DFT results

Ir<sub>2</sub>Si<sub>3</sub>Ti<sub>3</sub> (P-62m) by DFT (PBEsol) => atomic volume 15.0 Å^3/atom
C49 Si<sub>2</sub>Ti (Cmcm), (100) in-plane biaxial strain of +2% by OFR2 => atomic volume 14.5 Å^3/atom [experiment: unstrained Si2Ti (Fddd): volume 14.14 Å³/atom (diffraction)]
Cd2SeS (P-4m2), 4 + 4 superlattice by r²SCAN+D3(BJ)-ATM => atomic volume 26.7 Å^3/atom
Cd<sub>5</sub>Se<sub>8</sub>Sn<sub>3</sub> (R-3m), (0001) in-plane biaxial strain of +1.5% by DFT-LDA => atomic volume 23.7 Å^3/atom